Crystal; Symmetry; Case; Functional; Remark; Result; expt.
film of zinc-blende AlSb(100) on tetragonal InGaSb2(001) [zincblende (100)], fit 4; -; -; DFT-HSE06; not checked against measurements; "VBO (film relative to the substrate) -0.58 eV; CBO (film relative to the substrate) 0.86 eV"; -
WN/GaN(000-1) metal-semiconductor junction; -; -; DFT-r2SCAN; -; interface energy -0.49 J/m²; -
hexagonal Mg(0001)/tetragonal CdSiAs2(110); -; -; r2SCAN+rVV10; this method failed a lab check: work of separation; W_sep 1.04 J/m²; -
Pm-3m CoAl(110) on P63/mmc WS2(0001); -; -; r2SCAN+rVV10 with HSE06 band edges; this method failed a lab check: a barrier's change between two metals on one substrate; "n-type SBH 0.65 eV; p-type SBH 0.85 eV"; -
Pmc21 ScAlN2(100) [wurtzite (11-20)] on P-4m2 InGaSb2(100) [zincblende (110)]; -; -; r2SCAN+rVV10; -; "W_sep 0.83 J/m²; smallest cross-interface atomic separation 1.91 Å; interface dipole -0.18 eV"; -
hexagonal Hf(0001)/cubic V3Ge(110); -; -; r2SCAN+rVV10; -; "W_sep 4.34 J/m²; smallest cross-interface atomic separation 2.50 Å; ΔΦ (film relative to the substrate) 0.80 eV"; -
monoclinic Ta2Se3(10-1)/monoclinic TiS3(001) stack; -; -; r2SCAN+rVV10 with HSE06 band edges; this method failed a lab check: a barrier's change between two metals on one substrate; "n-type SBH 0.29 eV; p-type SBH 0.79 eV"; -
crystalline AlNi deposited on a-Al2O3; -; -; DFT-r2SCAN; "a learned potential made the glass; this method failed its lab check"; effective gate work function φm,eff 4.142 eV; -
Ga_Ge substitutional impurity at the Y3Ge5(0001)∥Ge(111) interface; -; 1.2×10¹⁴ atoms/cm²; DFT-r2SCAN; "an idealized interface; this method failed its lab check"; "site energy w.r.t. the main interface site (substitutional, bulk-like Ge) 0.49 eV; energy at the substitutional site in the sixth Ge atomic layer relative to the main interface site 0.34 eV; energy for Ge-site substitution in the third atomic layer of Ge with respect to the main interfacial site 0.12 eV; energy for Ge-site substitution in the second atomic layer of Ge with respect to the main interfacial site 0.00 eV; energy on the substitutional site in the first atomic layer of Ge relative to the main interface site 0.39 eV; energy at the Ge site in the second atomic layer of Y3Ge5 relative to the main interface site 0.50 eV"; -
bcc Na(100)/α-V3S(110); -; -; r2SCAN+rVV10; -; "W_sep 0.96 J/m²; smallest cross-interface atomic separation 2.70 Å; ΔΦ (film relative to the substrate) -0.89 eV"; -
R-3m RbErS2(0001) on I41/a SrMoO4(112); -; -; r2SCAN+rVV10; -; "W_sep 0.26 J/m²; smallest cross-interface atomic separation 2.97 Å; interface dipole -1.91 eV"; -
CuCl (copper chloride); F-43m, cubic; -; dielectric-dependent hybrid r2SCAN; -; calculated bandgap including spin-orbit coupling 3.07 eV; band gap 3.4 eV
KNbO3/SrZr0.5Hf0.5O3, pseudomorphic on NdScO3(001); -; -; a dielectric-dependent hybrid + SOC; this method failed a lab check: barrier for electrons; CBO (second layer relative to the first layer) 2.693 eV; -
Mg3La/ZnO(10-10) metal-semiconductor junction; -; -; DFT-r2SCAN; -; interface energy -3.35 J/m²; -
V(110) on top of NiGe(011); -; -; r2SCAN+rVV10; this method failed its lab check; "W_sep 3.79 J/m²; adhesion energy Wad (capped at twice the metal's surface energy) 3.79 J/m²; wetting angle θ 73 °"; -
cubic Co2MnSi(111)/cubic Rb2Te(111); -; -; r2SCAN+rVV10; -; smallest cross-interface atomic separation 2.68 Å; -
TaIr3/GaN(10-10) metal-semiconductor junction; -; -; DFT-r2SCAN; -; interface energy 2.43 J/m²; -
Al0.5Ga0.5As/GaAs(001) heterojunction with an interfacial P_As defect; -; 1.56×10¹⁴ atoms/cm²; DFT-r2SCAN; -; "dopant energy on the As sublattice deep inside GaAs, relative to the primary interface site 0.06 eV; dopant energy when replacing arsenic in the seventh atomic layer on the GaAs side, referenced to the principal interface site 0.06 eV; energy relative to the main interface site (As site, third atomic layer of GaAs) 0.06 eV; impurity energy on the As sublattice in the first atomic plane of GaAs, referenced to the principal interfacial site 0.03 eV; energy at the As site in the second atomic layer of Al0.5Ga0.5As relative to the main interface site 0.00 eV; dopant energy on the As sublattice deep inside Al0.5Ga0.5As, relative to the primary interface site 0.00 eV"; -
In0.3125Ga0.6875As0.625P0.375/GaAsP (P content 12.5%), pseudomorphic on GaAs(110); -; -; HSE06 + SOC; -; "CBO (second layer relative to the first layer) 0.075 eV; VBO (first layer relative to the second layer) -0.027 eV; calculated Eg(first layer) 1.339 eV; calculated Eg(second layer) 1.387 eV"; -
film of tetragonal Sr2TiO4(001) on orthorhombic Pb2OClF(010); -; -; r2SCAN+rVV10 with HSE06 band edges; -; "VBO (film relative to the substrate) 1.57 eV; CBO (film relative to the substrate) 1.77 eV"; -
film of tetragonal YPO4(100) on fluorite CaF2(111); -; -; r2SCAN+rVV10 with HSE06 band edges; -; "VBO (film relative to the substrate) 1.26 eV; CBO (film relative to the substrate) -0.36 eV"; -
α-MoGe2(101)/pyrochlore Gd2Ti2O7(110) stack; -; -; r2SCAN+rVV10 with HSE06 band edges; "this method failed a lab check: a barrier's change between two metals on one substrate; 4f levels left out"; "n-type SBH 0.96 eV; p-type SBH 3.53 eV"; -
CoSi2/Si(111) metal-semiconductor junction, with interfacial Hf; -; -; DFT-r2SCAN; -; interface energy 0.37 J/m²; -
Al0.3125Ga0.6875P0.75Sb0.25/GaAs on GaAs(001); -; -; HSE06 + SOC; -; "CBO (second layer relative to the first layer) -0.159 eV; VBO (first layer relative to the second layer) -0.080 eV; calculated Eg(first layer) 1.543 eV; calculated Eg(second layer) 1.304 eV"; -
fcc Rh(110)/cubic BAs(110); -; -; r2SCAN+rVV10; this method failed a lab check: work of separation; W_sep 3.91 J/m²; -
cubic LaZn(110)/δ-NbN(100); -; -; r2SCAN+rVV10; -; "W_sep 1.99 J/m²; smallest cross-interface atomic separation 2.19 Å; ΔΦ (film relative to the substrate) -0.01 eV"; -
film of cubic InP(100) on cubic CuBr(100), fit 2; -; -; r2SCAN+rVV10; not checked against measurements; "VBO (film relative to the substrate) -0.97 eV; CBO (film relative to the substrate) -0.78 eV"; -
film of tetragonal AgAlS2(103) on orthorhombic GeS(001); -; -; r2SCAN+rVV10 with HSE06 band edges; -; "VBO (film relative to the substrate) -1.55 eV; CBO (film relative to the substrate) -0.05 eV"; -
trigonal Ca(OH)2(0001)/fcc Pt(111), which rearranged; -; -; r2SCAN+rVV10; this method missed its lab check; optical dielectric constant of the film along the surface normal 2.49; -
F-43m InAs(110) on I-42d CuInSe2(110); -; -; r2SCAN+rVV10 with HSE06 band edges; -; VBO (film relative to the substrate) 0.31 eV; -
I-42m Zr3GeO8(001) on P41212 SiO2(001); -; -; r2SCAN+rVV10; -; "smallest cross-interface atomic separation 1.65 Å; interface dipole -1.03 eV"; -
NaNbO3/YScO3, pseudomorphic on GdScO3(001); -; -; a dielectric-dependent hybrid + SOC; this method failed a lab check: barrier for electrons; CBO (second layer relative to the first layer) 3.387 eV; -